* rhombohedral lanthanum aluminate, [11̄00] axis strained uniaxially by +2.4%: DFT-LDA lowest optical phonon frequency at Γ (imaginary shown as negative) 52.13 cm-1, ε∞ (isotropic average) 4.731, direction-averaged n(0) 2.175 [experiment: unstrained LaAlO3 (R-3c): refractive index 2 (single crystal, at 611 nm); unstrained LaAlO3 (perovskite, R-3c): electronic permittivity 4.51 (single crystal, FTIR reflectivity with factorized TO-LO fit)]
* CaCu₂Se₄Sn [I4̄2m, tetragonal]: PET-OMAD-S+D3(BJ) (machine-learned potential) (remark: doubtful: it relaxed to a cell whose proportions differ from the given one's by over 8%) lowest optical phonon frequency at Γ (imaginary shown as negative) 24.14 cm-1